DFT results

| compound | symmetry | case | functional | V/N [Å^3/atom] | experiment |
|---|---|---|---|---|---|
| Ca₃Zn₃BiSb₂H₃ | #146 | - | DFT-r2SCAN | 20.0 | - |
| CsK3Cu3Ag | Pmm2 | - | DFT-r2SCAN | 35.0 | - |
| tetragonal KN₃ | #140 | - | DFT (LDA) | 14.7 | volume = 16.62 Å³/atom (diffraction) |
| RbNaCaH4 | I4mm | - | PET-MAD-S 1.6 (machine-learned potential) | 19.0 | - |
| ordered Al₀.₅In₁.₅S₃ | #8 | - | DFT-PBEsol | 28.3 | - |
| Ga₅PAsSb₃ | #44 | - | DFT-PBEsol | 25.5 | - |
| inverse spinel Mg2SnO4 | Imma | - | DFT-r2SCAN | 11.5 | - |
| TiS | #187 | - | MACE-MPA-0 (machine-learned potential) | 15.0 | TiS (R-3m): volume = 14.86 Å³/atom (diffraction) |
| KTiF₅ | #71 | - | BLYP+U | 19.4 | - |
| CdInPSe | #160 | - | GAM | 28.7 | - |
| Zr₂RuSi₂ | #71 | -1% uniaxial deformation along [001] | DFT-PBEsol | 16.3 | - |
| ThNF | R-3m | +1.5% biaxial strain in the (0001) plane | SevenNet-0 (machine-learned potential) | 16.0 | - |
| GaAl4P5 | I-4 | - | SevenNet-l3i5 (machine-learned potential) | 20.8 | - |
| hexagonal VB₂ | - | - | OFR2 | 7.8 | volume = 7.82 Å³/atom (diffraction) |
| NaBaSF | #129 | - | TM | 22.1 | - |
| Mo₆AlGe | #200 | - | DFT-HSE06 | 14.9 | - |
| Sr₆Te₂S₃Se | #5 | - | DFT-r2SCAN | 31.4 | - |
| LaAg₂Zn | #166 | - | N12 | 22.3 | - |
| BaLaNO | #160 | under biaxial strain of +1% in the (101̄0) plane | DFT-r2SCAN | 20.2 | - |
| AgInTe2 | P3m1 | - | MACE-MPA-0 (machine-learned potential) | 35.2 | AgInTe2 (I-42d): volume = 33.02 Å³/atom (diffraction) |
| Y₂ScIn₃Se₆ | #12 | - | DFT-r2SCAN | 27.6 | - |
| NbNiCuAl | F-43m | - | PET-OMAD-S (machine-learned potential) | 13.4 | - |
| TiNi₂Ga | #123 | - | vdW-DF-C09 | 12.6 | TiNi2Ga (Fm-3m): volume = 12.71 Å³/atom (diffraction) |
| MgScCuAg₃ | #160 | - | r²SCAN-L | 18.2 | - |
| ordered Ge₀.₃Si₀.₇ | #160 | under biaxial strain of -0.75% in the (0001) plane | DFT-HSE06 | 20.6 | - |
| Al2S2Se | Imm2 | - | DFT-r2SCAN | 22.8 | - |
| YAuTe₂ | #166 | - | WC | 36.0 | - |
| CaCuGa₃ | #22 | - | PBEsol+D3(BJ) | 17.1 | - |
| Sc₅FeTe₆ | #162 | - | DFT-PBEsol | 23.9 | - |
| Ba₂CdSeO₆ | #225 | - | DFT-HSE06 | 13.6 | - |
| CdHg2MgTe4 | I-4 | - | DFT-HSE06 | 34.9 | - |
| Ta₄NiIr₇ | #12 | under biaxial strain of -2% in the (001) plane | DFT-PBEsol | 14.5 | - |